Computed values

With SevenNet-l3i5 (machine-learned potential), we obtain for Bi4Ga2MgSrBa in Cm, #8 a cell volume per atom of 32.0 Å^3/atom. Calculations on Bi2O2S in Pnnm (+0.5% biaxial strain in the (100) plane) with DFT (r2SCAN) yield a cell volume per atom of 18.2 Å^3/atom. Calculations on Mo3Nb3SiGe in R3, #146 with HISS yield a cell volume per atom of 15.4 Å^3/atom. Calculations on rocksalt aluminum phosphide with sX-LDA yield a cell volume per atom of 15.6 Å^3/atom. Calculations on Ag5Ti2 in I4/mmm, #139 with MACE-MPA-0 (machine-learned potential) yield a cell volume per atom of 17.8 Å^3/atom. Calculations on perovskite thallium manganese fluoride (-2% uniaxial strain along [001]) with DFT-PBEsol yield a cell volume per atom of 14.8 Å^3/atom. With optB88-vdW, we obtain for AgRbCs2F6 in Fm-3m, #225 a cell volume per atom of 20.7 Å^3/atom. Calculations on Co3ScB2 in P6/mmm, #191 with PET-OMat-S (machine-learned potential) yield a cell volume per atom of 10.2 Å^3/atom. In the lab, it shows a volume of 10.27 Å³/atom (diffraction). With DFT (r2SCAN), we obtain for AlHf4C3 in P63/mmc, #194 a cell volume per atom of 14.5 Å^3/atom. With PET-OMAD-S (machine-learned potential), we obtain for Sn2CuLu in P4/nmm, #129 a cell volume per atom of 20.8 Å^3/atom. With DFT-PBEsol, we obtain for NiAl3Zr2 in R-3m, #166 a cell volume per atom of 16.3 Å^3/atom. With r²SCAN+D3(BJ), we obtain for C7H8S in P21, #4 a cell volume per atom of 10.2 Å^3/atom. Calculations on SnPdNiSr in P-6m2, #187 with SevenNet-0 (machine-learned potential) yield a cell volume per atom of 22.7 Å^3/atom. With MACE-MPA-0 (machine-learned potential), we obtain for CoLaGe in P4/nmm, #129 a cell volume per atom of 20.9 Å^3/atom. In experiments on it, the volume is 20.60 Å³/atom (diffraction). Calculations on Ta2FeBa3O9 in P-3m1, #164 (-1.5% biaxial strain in the (0001) plane) with CHGNet 0.3.0 (machine-learned potential) yield a cell volume per atom of 14.1 Å^3/atom. Calculations on Hf3Sc2YN6 in C2/m, #12 (+1% biaxial strain in the (010) plane) with DFT (r2SCAN) yield a cell volume per atom of 12.1 Å^3/atom.